| Crystal | Symmetry | Theory | Lattice thermal conductivity along the a axis at 300 K from the Boltzmann transport equation with r2SCAN [W/(m K)] | BTE-calculated b-direction phonon thermal conductivity κph at 300 K in r2SCAN [W/(m K)] | κph ∥ c (300 K, BTE, r2SCAN) [W/(m K)] | Phonon mean free path at 50% cumulative lattice thermal conductivity at 300 K (BTE, r2SCAN) [nm] | Isotope-pure κph at T = 300 K, averaged over directions (BTE, r2SCAN) [W/(m K)] | Relative weight of four-phonon processes in the scattering of heat-conducting phonons at 300 K (r2SCAN Boltzmann transport) [%] | experiment |
|---|---|---|---|---|---|---|---|---|---|
| hexagonal InScO3 | P6_3cm | r2SCAN | 2.30 | 2.30 | 3.61 | 21.2 | 2.73 | 9.7 | - |
| orthorhombic GaLi3Cs2O4 | Ibam | r2SCAN | 4.46 | 3.94 | 0.84 | 6.2 | 3.10 | 14.0 | - |
| α-ZnP2 | P4_32_12 | r2SCAN | 20.49 | 20.49 | 17.91 | 407.9 | 20.24 | 6.0 | thermal conductivity = 14 W/(m K) (single crystal, 300 K) |
| tetragonal MgAg2GeTe4 | I-4 | r²SCAN+rVV10 | 0.93 | 0.93 | 0.84 | 35.6 | 0.90 | 27.4 | - |